First-principles data

| formula | symmetry | system | observed | functional | calculated E_gap [eV] |
|---|---|---|---|---|---|
| Ba3CaTe4 | Cmmm | under biaxial strain of +1% in the (001) plane | - | optB88-vdW | 1.9 |
| In2AlGaSe4 | Cm | - | - | r²SCANh | 1.4 |
| InAl3As3Bi | P3m1 | - | - | B3LYP | 0.8 |
| TiMoC | R-3m | in the TiNbC lattice | - | HISS | 0.0 |
| Ta2AlC MAX phase | P63/mmc | +2.4% biaxial strain in the (10-10) plane, other dimensions held | unstrained Ta2AlC (211 MAX phase, P63/mmc): band gap = 0 eV (a metal, no gap) | SCAN+rVV10 | 0.0 |
| Cu3GeS4 | I-42m | in the Ag3GeS4 lattice | - | r²SCAN | 0.0 |
| MgZn2S2Se | P3m1 | - | - | HSE06 | 2.8 |
| Ba2PbF6 | Immm | - | - | WC | 4.9 |
| KAuTe2 | P4/mbm | - | - | M08-SO | 2.8 |
| K2AuCuSe2 | C2/m | - | - | HSE06 | 2.3 |
| Cu2Sb-type manganese aluminum germanide | - | -1% [001] uniaxial strain | unstrained MnAlGe (P4/nmm): band gap = 0 eV (metallic, no gap) | WC | 0.0 |
| KAuC2 | P42/mmc | (001)-plane biaxial strain: +2.4%, cell clamped out of plane | - | WC | 2.2 |